With r²SCAN, we obtain for NaIrTe$_2$ (P$\bar{3}$m1, no. 164) a lattice parameter a of 4.084 angstrom, a c lattice constant of 6.965 angstrom, a mass density of 7.765 g cm⁻³ and a mean nearest-neighbour (NN) spacing of 2.823 angstrom.
Calculations on Mg$_6$Ga$_3$Si$_2$Ge (C2, no. 5) (-0.8% biaxial strain parallel to (001)) with r²SCAN (remark: without LO-TO splitting) yield a highest-frequency Γ mode without LO–TO splitting of 349 cm^-1.
Calculations on alpha-VIr (Cmmm, no. 65) (ε_[010] = +2.4%, uniaxial) with PBEsol yield a V/N of 13.5 Å3/atom. Experimentally, unstrained VIr (Cmmm) has a volume of 13.67 Å³/atom (diffraction).
Calculations on K$_2$YBiTe$_4$ (P2/m, no. 10) with r²SCAN (remark: doubtful) yield a hole effective mass m$_h$* harmonically averaged over directions of 0.624 m_e.
With PBEsol, we obtain for GaAl$_5$N$_6$ (P3m1, no. 156) (ε_[0001] = -2%, uniaxial) a lowest Γ-point phonon frequency excluding acoustic modes (imaginary reported as negative) of 97.01 cm^-1, an orientation-averaged phonon thermal conductivity at 300 K of 134.4 W/(m K), a lattice thermal conductivity perpendicular to the c axis at 300 K of 172.0 W/(m K) and a lattice thermal conductivity (κ$_{xx}$ + κ$_{yy}$ + κ$_{zz}$)/3 at 300 K with one isotope per element of 138.7 W/(m K).
With HISS, we obtain for Ni$_2$PdSe$_4$ (Cmmm, no. 65) a V/N of 17.7 Å3/atom.
Calculations on HfCr2 (Fd-3m) with PBEsol yield a lowest Γ-point phonon frequency excluding acoustic modes (imaginary reported as negative) of 164.8 cm^-1.
Calculations on Sc$_3$FeO (Pm$\bar{3}$m, no. 221) with PBEsol yield a density of states within about 0.2 eV of the Fermi energy of 1.123 states/eV per atom, a spin polarization P close to the Fermi level of 19.69 % and a highest spin magnetic moment among all atomic sites of 2.186 μ_B.